How well do first-principles methods describe LuB12 (Fm-3m)?

Plasma energy. Calculations give 5.42 eV with DFT-r2SCAN and 5.42 eV with r²SCAN, from the Fermi surface. Experiment gives 4.9 eV (fit to optical spectra).

Bulk modulus. Calculations give 225 GPa with DFT-r2SCAN. Experiment gives 224.9 GPa (experimental value quoted from Czopnik et al.).

Band gap. Calculations give 0.00 eV with r²SCAN-L, 0.00 eV with DFT-PBEsol, 0.00 eV with DFT (LDA), 0.00 eV with SCAN+rVV10, 0.00 eV with PBEsol+SOC, 0.00 eV with DFT-PBE, 0.00 eV with DFT-HSE06, 0.00 eV with mBEEF, 0.00 eV with LDA+SOC, 0.00 eV with r²SCAN+rVV10, 0.00 eV with r²SCAN+SOC, 0.00 eV with rev-vdW-DF2, 0.00 eV with PBEsol+D3(BJ)-ATM and 0.00 eV with DFT-r2SCAN. Experiment gives 0 eV (a metal, no gap).

Density. Calculations give 4.89 g/cm³ with DFT-PBE, 4.91 g/cm³ with DFT-r2SCAN and 4.965 g/cm³ with DFT-PBEsol. Measurements give 4.87 g/cm³ (cubic) and 4.866 g/cm³ (X-ray density).